TiVSn (Pnma) / DFT (r2SCAN) / volume: 17.5 Å³ per atom
SrAcCo2O6 (I-4m2) / DFT (r2SCAN) / volume: 11.5 Å³ per atom
tetragonal MnZnSn (P4/nmm) / DFT (r2SCAN) / volume: 18.3 Å³ per atom
orthorhombic MnPoBr6 (Fdd2) / r²SCAN+U+rVV10 / volume: 31.9 Å³ per atom
tetragonal ZnV2O6 (I41/amd) / r²SCAN+U / volume: 23.0 Å³ per atom [experimental value: ZnV2O6 (C2): volume = 11.07 Å³/atom (diffraction)]
orthorhombic MnGeO4 (Cmmm) / r²SCAN+U / volume: 9.3 Å³ per atom
tetragonal Sn5Sb2Te8 (I4/mmm) / r²SCAN+rVV10 / volume: 32.0 Å³ per atom
orthorhombic V3B4 (Immm) / DFT (r2SCAN) / volume: 8.4 Å³ per atom [experimental value: volume = 8.62 Å³/atom (295 K, diffraction)]